Computed values

compound; symmetry; case; expt.; functional; remark; result
Li1 Mn1 O2; P-1, No. 2; -4.5% biaxial strain in the (001) plane, other dimensions held; unstrained Li1 Mn1 O2 (Pmmn): ordered moment = 3.69 μB (for Mn, 11 K, neutron powder diffraction); DFT (r2SCAN); -; largest single-site spin moment (m_max) 3.530 μB
Mn3AlC; Pm-3m; spins ferromagnetic; -; rSCAN; -; calculated bandgap energy 0.0 eV
Br1 P1 V1; P-6m2, No. 187; -; -; DFT-LDA; -; atomic volume 17 Å³ per atom
Hf2 O8 Si1 Zr1; Amm2, No. 38; -; -; SevenNet-0 (machine-learned potential); -; atomic volume 11 Å³ per atom
P; Cmce, No. 64; +0.5% biaxial strain in the (010) plane; -; PBE+D3(BJ); -; "maximum distance from P to its first-shell neighbors 2.252 Å; ε_⊥ (normal to the (010) plane) -0.039 %"
orthorhombic NbPO5; Pnma, No. 62; -2% uniaxial strain along [100]; -; DFT (PBEsol); -; "maximum distance from P to its first-shell neighbors 1.541 Å; average strain perpendicular to the loading direction 0.700 %"
rock-salt CaS; Fm-3m; -; volume = 23.03 Å³/atom (diffraction); DFT (PBE); -; atomic volume 23 Å³ per atom
Al1 Ga1 In1 N3; P3m1, No. 156; +1.2% uniaxial strain along [0001]; -; MACE-MPA-0 (machine-learned potential); -; "strain energy E_s 1.817 meV per atom; uniaxial stress (+ tensile, − compressive) 3.805 GPa"
Pd1 Pt1 Si2; Pmn2_1, No. 31; -; -; DFT (PBE); -; atomic volume 15 Å³ per atom
klockmannite CuSe; P6_3/mmc, No. 194; -1.6% biaxial strain in the (0001) plane; "unstrained CuSe (P63/mmc): density = 5.99 g/cm³ (298 K); unstrained CuSe (α, klockmannite, P63/mmc): a = 3.939, c = 17.25 Å (sub-cell, X-ray diffraction)"; DFT (PBEsol); -; "lattice parameter a 3.897 Å; unit-cell parameter c 17.31 Å; mass density 6.237 g/cc; ⟨d_NN⟩ 2.320 Å; distance from copper to the closest atom in its first coordination shell 2.250 Å; maximum distance from Cu to its first-shell neighbors 2.430 Å"
Al1 In1 O3; R3c, No. 161; -2% biaxial strain in the (0001) plane; -; HSE06@PBE; -; calculated lowest direct bandgap 3.989 eV
C1 Hf2 N1; P4/mmm, No. 123; -; -; WC; -; "density of states within about 0.2 eV of the Fermi energy 0.221 states/eV per atom; Fermi velocity averaged over the Fermi surface 8.989 10⁵ m/s"
fcc Cu; -; at 4 GPa; Cu (Fm-3m) at ambient pressure: volume = 11.81 Å³/atom (diffraction); r2SCAN+D3(BJ); -; atomic volume 11 Å³ per atom
Li1 P1 Se2; C2/m, No. 12; -; -; r2SCAN+D3(BJ); -; atomic volume 21 Å³ per atom
8H-SiC; P63mc; +1.6% biaxial strain in the (10-10) plane; unstrained SiC (cubic, F-43m): smallest direct gap = 6.0 eV (300 K); HSE06@PBE; -; calculated lowest direct bandgap 3.835 eV
Co1 Fe2 Ni1; P2/m, No. 10; -; -; SevenNet-l3i5 (machine-learned potential); -; lowest optical phonon frequency at Γ (imaginary shown as negative) 106.7 cm^-1
Al2B4N5Sb; Amm2; -; -; PET-MAD-S 1.6+D3(BJ) (machine-learned potential); -; lowest optical phonon frequency at Γ (imaginary shown as negative) -217.5 cm^-1
Ba2 Fe1 Nb1 O6; P4/mmm, No. 123; -; -; DFT-LDA; not the ground state; total magnetic moment per atom 0.4 μ_B/atom
Ag1 Au1 In1 Pd3; P3m1, No. 156; -; -; DFT-LDA; -; atomic volume 16 Å³ per atom
C1 Fe3 Ni1; Pm-3m, No. 221; -; -; DFT (PBEsol); -; largest single-site spin moment (m_max) 1.667 μB
Hf2 O8 Si1 Sn1; Cmm2, No. 35; -0.75% biaxial strain in the (010) plane; -; DFT (PBE); -; average electron effective mass 0.45 mₑ
Cr1 W4; R-3m, No. 166; -3% biaxial strain in the (11-20) plane, other dimensions held; -; DFT (PBEsol); -; calculated bandgap energy 0.0 eV
Cu7 Ni1; C2/m, No. 12; -1.2% biaxial strain in the (001) plane; -; DFT-LDA; -; calculated bandgap energy 0.0 eV
Si5C3Ge2; R3m; -; -; PET-OMAD-S (machine-learned potential); -; single-crystal elastic constant C44 66.79 GPa